When rhombohedral SrCa2WO6 (R3, No. 146) is calculated with HSE06 hybrid DFT, the theoretical least direct gap is 4.85 eV, the density is 5.47 g/cm³ and the energy above competing phases is 35 meV/atom.

When rhombohedral Gd15MoO24 (R-3, No. 148) is calculated with HSE06 hybrid DFT, the theoretical least direct gap is 2.76 eV, the theoretical band gap with spin-orbit coupling is 2.73 eV, the density is 7.61 g/cm³ and the energy above competing phases is 27 meV/atom.

In the lab, MgSe (F-43m) shows a band gap of 4.05 eV (zinc blende, 300 K). When zinc blende magnesium selenide is calculated with HSE06 hybrid DFT, the theoretical least direct gap is 3.67 eV and the theoretical band gap with spin-orbit coupling is 3.53 eV.

When RaMg2Sb2 (P-3m1) is calculated with HSE06 hybrid DFT, the theoretical least direct gap is 1.85 eV and the theoretical band gap with spin-orbit coupling is 1.20 eV.

When La4Pd2ThTe8 (I-4) is calculated with HSE06 hybrid DFT, the theoretical least direct gap is 1.52 eV.

In the lab, TiO2 (anatase, I41/amd) shows a smallest direct gap of 3.5 eV. When monoclinic TiO2 (titanium dioxide) (C2/m, No. 12) is calculated with r2SCAN meta-GGA, the theoretical least direct gap is 3.50 eV.

In experiments on Lu2Si2O7 (C2/m), the optical gap is 7.15 eV (10 K, exciton peak in synchrotron VUV luminescence excitation). In experiments on Lu2Si2O7 (type C (monoclinic), C2/m), the density is 6.02 g/cm³ (powder, 293 K, pycnometer). We ran HSE06 hybrid DFT on cubic Lu2Si2O7 (lutetium pyrosilicate) (Fd-3m, No. 227) and found that its theoretical least direct gap is 7.16 eV, its theoretical band gap with spin-orbit coupling is 6.98 eV, its density is 8.00 g/cm³ and its energy above competing phases is 145 meV/atom.

When monoclinic CuZnAl2GeSi2BN8 (Pc, No. 7) is calculated with HSE06 hybrid DFT, the theoretical least direct gap is 3.92 eV and the density is 4.66 g/cm³.

We ran HSE06 hybrid DFT on monoclinic ZnTiN2 (zinc titanium nitride) (P2_1, No. 4) and found that its theoretical least direct gap is 2.63 eV.

We ran r²SCAN+rVV10 on tetragonal MgGeTeO6 (P4_2nm, No. 102) and found that its theoretical least direct gap is 2.00 eV.

When monoclinic Ag2BeSiS4 (Pc, No. 7) is calculated with HSE06 hybrid DFT, the theoretical least direct gap is 3.62 eV.

When K2BiF7 (P21/c) is calculated with HSE06 hybrid DFT, the theoretical least direct gap is 4.82 eV, the theoretical band gap with spin-orbit coupling is 4.87 eV, the density is 4.10 g/cm³ and the energy above competing phases is -24 meV/atom.

We ran HSE06 hybrid DFT on orthorhombic BiO(NO3) (bismuthyl nitrate) (Aem2, No. 39) and found that its theoretical least direct gap is 4.41 eV.

When monoclinic AgFeW2O8 (P2/c, No. 13) is calculated with r²SCAN+U, the theoretical least direct gap is 1.76 eV.

We ran HSE06 hybrid DFT on tetragonal LiSbN2 (I4_1/amd, No. 141) and found that its theoretical least direct gap is 2.89 eV and its theoretical band gap with spin-orbit coupling is 1.98 eV.

We ran HSE06 hybrid DFT on rhombohedral ZnPt3O7 (R-3, No. 148) and found that its theoretical least direct gap is 3.20 eV.

We ran r²SCAN+rVV10 on zinc blende beryllium sulfide (F-43m, No. 216) and found that its theoretical least direct gap is 6.19 eV.

We ran r2SCAN meta-GGA on monoclinic ScHf3N5 (Cm, No. 8) and found that its theoretical least direct gap is 2.02 eV.

When orthorhombic LaY2Al3O9 (Pnma, No. 62) is calculated with HSE06 hybrid DFT, the theoretical least direct gap is 6.62 eV.

When Zn4GaAlAs2Se4 (P2) is calculated with r2SCAN meta-GGA, the theoretical least direct gap is 1.51 eV.

We ran HSE06 hybrid DFT on orthorhombic Rb2CaSe2 (Ibam, No. 72) and found that its theoretical least direct gap is 3.47 eV and its theoretical band gap with spin-orbit coupling is 3.07 eV.

We ran HSE06+D3 on tetragonal Ge7Se12F4 (I-4, No. 82) and found that its theoretical least direct gap is 2.41 eV, its theoretical band gap with spin-orbit coupling is 2.12 eV, its density is 4.60 g/cm³ and its energy above competing phases is 25 meV/atom.

When NaInSe2 (I-42d) is calculated with HSE06 hybrid DFT, the theoretical least direct gap is 2.38 eV and the theoretical band gap with spin-orbit coupling is 2.31 eV.

When orthorhombic MgCd2O3 (Cmc2_1, No. 36) is calculated with HSE06 hybrid DFT, the theoretical least direct gap is 2.28 eV and the theoretical band gap with spin-orbit coupling is 2.27 eV.